First-principles data

Measurements on Na (Im-3m) find a volume of 39.49 Å³/atom (293 K, diffraction). Calculations on body-centered cubic Na with r2SCAN meta-GGA yield a volume of 39 Å³ per atom.
With Stillinger-Weber (force field), we obtain for Hg7S5Se2 (I-4m2) a shear modulus (Hill average) of 22.44 GPa, a Young's modulus (Hill average) of 60.17 GPa, an elastic constant C11 of 95.97 GPa, an elastic constant C12 of 41.54 GPa, an elastic constant C13 of 51.81 GPa and an elastic constant C33 of 85.24 GPa.
Calculations on ordered Si0.5Ge0.5 (P63/mmc) (lattice fixed to that of SiSn) with SevenNet-l3i5 (machine-learned potential) yield a bulk modulus of 15 GPa.
Calculations on Rb6GaAlO6 (Cm) with PBE+D3 (remark: doubtful: it includes the strain energy of another functional's geometry) yield a formation energy of -1.8 eV per atom.
With DFT (PBEsol), we obtain for W3CrO12 (P4) (lattice fixed to that of W3MoO12) (remark: doubtful) a mean distance to the nearest neighbour of 1.791 Å and a mean distance from the Cr site to its 5 nearest neighbours of 1.777 Å.
With DFT (PBEsol), we obtain for ordered Mg0.75Zn0.25S (Pm-3m) a volume of 17 Å³ per atom.
With DFT (PBEsol), we obtain for ordered Mg0.5Hg0.5S (R3m) a lowest optical phonon at the zone centre (negative if imaginary) of 42.83 cm⁻¹.
Calculations on Ba3Al2TiO8 (Cm) (under biaxial strain of -1% in the (001) plane) with DFT (PBEsol) yield an energy relative to the unstrained cell of 1.528 meV/atom and a mean in-plane stress, positive in tension of -1.568 GPa.
With DFT (PBE), we obtain for ordered W0.5Mo0.5O3 (P21/m) (under biaxial strain of +2% in the (001) plane) a lattice constant a of 6.839 Å, a lattice constant b of 5.436 Å, a lattice constant c of 6.576 Å, a density of 5.273 g/cm³, a mean distance to the nearest neighbour of 1.828 Å and a shortest distance from Mo to its first shell of neighbours of 1.724 Å.
Calculations on Hf5NbN6 (P-3m1) with DFT-LDA yield a volume of 11 Å³ per atom.
With optB88-vdW, we obtain for V3B4 (Immm) (+1.6% equibiaxial strain in (001), other strain components zero) a density of states within about 0.2 eV of the Fermi level of 0.450 states/eV per atom, an energy relative to the unstrained cell of 8.864 meV/atom and a mean in-plane stress, positive in tension of 10.19 GPa.
With PET-OMat-S (machine-learned potential), we obtain for Ta2NbMoP4 (Pm) a volume of 16 Å³ per atom.
Calculations on TiWRuAl2 (I4mm) with MACE-MPA-0 (machine-learned potential) yield a shear modulus (Hill average) of 89.81 GPa, a Young's modulus (Hill average) of 234.2 GPa, an elastic constant C11 of 290.6 GPa, an elastic constant C12 of 160.6 GPa, an elastic constant C13 of 136.6 GPa and an elastic constant C33 of 346.0 GPa.
With DFT (PBEsol), we obtain for a two-dimensional (2D) nanosheet of Bi2Sb2SeTe5 a calculated band gap of 0.8 eV.
In experiments on unstrained CuRhO2 (R-3m), the volume is 11.71 Å³/atom (diffraction). With DFT (PBE), we obtain for delafossite CuRhO2 (under biaxial strain of +3.6% in the (0001) plane) a volume of 13 Å³ per atom.
With r2SCAN meta-GGA, we obtain for a two-dimensional (2D) nanosheet of HfSeTe an electron affinity of 4.7 eV.
With DFT (PBE), we obtain for PrFeGa3 (P4/mmm) a volume of 19 Å³ per atom.
In experiments on BaZrO3 (Pm-3m), the band gap is 5.0 eV (perovskite, powder, optical spectroscopy). Calculations on cubic BaZrO3 with r2SCAN meta-GGA yield a calculated band gap of 3.9 eV.
With HSE06@PBE, we obtain for a two-dimensional (2D) nanosheet of Ga6Se5S a calculated smallest direct gap of 2.732 eV.
With r2SCAN meta-GGA, we obtain for NbW2MoSe8 (Imm2) (+2.25% equibiaxial strain in (010), other strain components zero) (remark: doubtful) a density of states within about 0.4 eV of the Fermi level of 0.258 states/eV per atom.
With r2SCAN meta-GGA, we obtain for a sheet of HfZrSe4 a calculated band gap of 0.7 eV.
With revPBE, we obtain for TiSe (P63/mmc) a density of states within about 0.2 eV of the Fermi level of 0.674 states/eV per atom and a mean Fermi velocity of 2.452 10⁵ m/s.
Calculations on InAlSe3 (Cm) with PBE+D3(BJ) yield a volume of 24 Å³ per atom.
With DFT (PBE), we obtain for thortveitite-type Mg2As2O7 (+3% equibiaxial strain in (010), other strain components zero) an energy relative to the unstrained cell of 15.36 meV/atom and a mean in-plane stress, positive in tension of 6.243 GPa.
Calculations on FeCo2Pt (C2/m) (lattice fixed to that of FeCo2Ni) with DFT (PBEsol) yield a mean distance to the nearest neighbour of 2.395 Å and a mean distance from the Pt site to its 14 nearest neighbours of 2.564 Å.
Calculations on Cs4PCl (P-6m2) with GW (G0W0@PBE) yield a calculated smallest direct gap of 1.461 eV.
When Ni0.75Au0.25 (alloy, Fm-3m) is measured, the saturation moment per atom is 0.32 μB (quenched solid solution, from saturation magnetisation extrapolated to 0 K). Calculations on L12 Ni3Au with revPBE (remark: doubtful) yield a net magnetic moment of 0.4 μB per atom.
With LAK, we obtain for Nb3AlC2N2 (Cm) (remark: doubtful: it includes the strain energy of another functional's geometry) a formation energy of -0.5 eV per atom.
Calculations on Na2LiSb3S6 (P2/m) with PET-MAD-S 1.6 (machine-learned potential) yield a lowest optical phonon at the zone centre (negative if imaginary) of -237.9 cm⁻¹.
As measured, HfO2 (phase not stated) has a smallest direct gap of 5.9 eV. With rev-vdW-DF2, we obtain for HfO2 (P-3m1) a calculated smallest direct gap of 4.995 eV.
With PBE+U, we obtain for Cu3Mn2VO6 (Cm) a lattice constant a of 5.612 Å, a lattice constant b of 3.010 Å, a lattice constant c of 34.43 Å and a β of the conventional cell of 93.70 °.
Calculations on B2 LuAu (+3% equibiaxial strain in (001), other strain components zero) with LAK (remark: doubtful) yield an energy relative to the unstrained cell of 18.13 meV/atom.